compound & symmetry & case & functional & remark & result & measured \\
\hline
Mg$_4$PtRh & Cmmm, orthorhombic & - & DFT (r2SCAN) & - & enthalpy of formation -0.57 eV/atom & - \\
BaLaPt$_4$ & F-43m, cubic & - & hybrid DFT (HSE06) & - & electronic DOS in a window of about ±0.2 eV centered on the Fermi energy 0.488 states/eV per atom & - \\
YTiTaO$_6$ & P-31c, trigonal & - & DFT (LDA) & - & theoretical E$_g$ 3.44 eV & - \\
tetragonal Bi$_4$Ti$_3$O$_{12}$ & - & - & TASK & - & median photon energy hν for optical transitions 6.891 eV & - \\
Ag$_3$BiGa$_2$Se$_6$ & I-4, tetragonal & - & hybrid DFT (HSE06) & - & theoretical E$_g$ 1.73 eV & - \\
SrCaFeH$_6$ & F-43m, cubic & - & DFT (PBEsol) & - & enthalpy of formation -0.59 eV/atom & - \\
Ti$_2$RuNiBi$_2$ & I-42d, tetragonal & +1.6% biaxial strain in the (001) plane & DFT (r2SCAN) & - & m$_e$* 0.95 m_0 & - \\
C$_{10}$H$_{14}$FeN$_4$O$_{12}$ & P-1, triclinic & at 2 GPa & hybrid DFT (HSE06) & - & largest on-site spin moment 3.602 μB & - \\
Ba2Ag2ZnO2S2 & I4/mmm & - & LDA+U & - & orientationally averaged effective hole mass (harmonic average) 0.454 m_0 & - \\
HfSiO4 & F-43m & - & DFT (PBEsol) & without LO-TO splitting & ω$_{max}$(Γ) 1062 cm⁻¹ & HfSiO4 (I41/amd): highest zone-centre phonon 1022 cm⁻¹ (powder, Raman spectroscopy) \\
Rh$_3$Ni$_7$ & C2/m, monoclinic & +2% biaxial strain in the (100) plane & DFT (PBEsol) & - & average volume per atom 11.8 A^3/atom & - \\
Fe2Ag3Ge & P63/mmc & - & DFT (PBEsol) & - & electronic DOS in a window of about ±0.4 eV centered on the Fermi energy 0.766 states/eV per atom; spin polarization around the Fermi energy -58.04 %; largest on-site spin moment 2.911 μB & - \\
Ti$_5$C$_4$O & R-3m, rhombohedral & - & DFT (LDA) & - & electronic DOS in a window of about ±0.2 eV centered on the Fermi energy 0.417 states/eV per atom & - \\
monoclinic Cu$_2$SiS$_3$ & - & -1.5% biaxial strain in the (001) plane & r2SCAN+D3(BJ)-ATM & doubtful & m$_e$* 0.31 m_0 & - \\
Mg2LaTaO6 & R-3 & at 5 GPa & hybrid DFT (HSE06) & - & photon energy at which the absorption coefficient reaches 10 μm⁻¹ 6.111 eV; optical reflectivity at a wavelength of 589 nm 10.52 %; index of refraction at 589 nm 1.960; k at 589 nm 0.000; index of refraction at 193 nm 3.045; k at 193 nm 0.825 & - \\
LaGaO$_3$ & Imma, orthorhombic & - & DFT (r2SCAN) & - & Debye temperature from elastic constants 441.3 K & - \\
Ge$_3$As$_2$Sb & C2/m, monoclinic & -1.5% biaxial strain in the (001) plane & rev-vdW-DF2 & - & E$_{strained}$ − E$_{unstrained}$ 4.100 meV per atom; half-trace of the in-plane stress tensor (compression negative) -1.721 GPa & - \\
VCoSi & R-3m, rhombohedral & - & hybrid DFT (HSE06) & - & theoretical direct band gap 0.898 eV; orientationally averaged effective hole mass (harmonic average) 0.922 m_0; Voigt–Reuss–Hill shear modulus 94.64 GPa; Young's modulus (Voigt–Reuss–Hill average) 245.8 GPa; elastic constant C$_{11}$ 314.3 GPa; elastic constant C$_{12}$ 151.0 GPa & - \\
ZrTiNi$_2$Au$_2$Al$_2$ & P3m1, trigonal & - & DFT (LDA) & - & enthalpy of formation -0.60 eV/atom & - \\
Ag8In3Sn & R3m & - & HSE03 & - & theoretical E$_g$ 0.00 eV & - \\
Zr2MoC2 & P4/mbm & - & SG4 & - & average volume per atom 12.6 A^3/atom & - \\
AgCu$_2$GaTe$_4$ & Pmm2, orthorhombic & - & PET-OMat-S (machine-learned potential) & - & average volume per atom 28.2 A^3/atom & - \\
Ta$_3$RhCo$_4$Ir$_4$ & P2/m, monoclinic & - & DFT (r2SCAN) & doubtful: the cells may be in different spin or electronic states, so their differences needn't come from the stated change & electronic DOS in a window of about ±0.4 eV centered on the Fermi energy 0.611 states/eV per atom & - \\
In$_2$AgAu$_3$Sn$_3$ & P3m1, trigonal & +6.75% shear strain between [11-20] and [0001] & SevenNet-0 (machine-learned potential) & - & E$_{strained}$ − E$_{unstrained}$ 1.851 meV per atom; shear stress τ 0.384 GPa & - \\
C$_{10}$H$_8$N$_2$ & P2$_1$/c, monoclinic & at 3 GPa & r2SCAN+D3(BJ) & - & m$_e$* 3.30 m_0 & - \\
CaNi$_2$Pd$_2$Pb$_6$ & Amm2, orthorhombic & - & r2SCAN+rVV10 & - & electronic DOS in a window of about ±0.4 eV centered on the Fermi energy 0.511 states/eV per atom & - \\
La$_6$IrO$_{12}$ & R-3, rhombohedral & - & DFT (r2SCAN) & doubtful: two programs disagree under PBEsol & photon energy at which the absorption coefficient reaches 10 μm⁻¹ 1.821 eV; optical reflectivity at a wavelength of 589 nm 25.41 %; k at 589 nm 0.958 & - \\
Pd$_2$Se$_3$ & R-3m, rhombohedral & - & TM & doubtful: it includes the strain energy of another functional's geometry & enthalpy of formation -0.21 eV/atom & - \\
LaIrPd & Imma, orthorhombic & +3% biaxial strain in the (001) plane & hybrid DFT (HSE06) & - & average volume per atom 19.5 A^3/atom & - \\
CaZnBiSb & I4/mmm, tetragonal & +1% biaxial strain in the (100) plane & hybrid DFT (HSE06) & - & electronic DOS in a window of about ±0.2 eV centered on the Fermi energy 0.119 states/eV per atom; E$_{strained}$ − E$_{unstrained}$ 1.185 meV per atom; half-trace of the in-plane stress tensor (compression negative) 0.660 GPa & - \\
Mg$_2$GeS$_4$ & Fd-3m, cubic & - & DFT (r2SCAN) & - & average volume per atom 19.5 A^3/atom & - \\
V$_2$Re$_7$ & P-3m1, trigonal & -1.6% biaxial strain in the (0001) plane & DFT (r2SCAN) & - & strain along the (0001) plane normal 1.427 % & - \\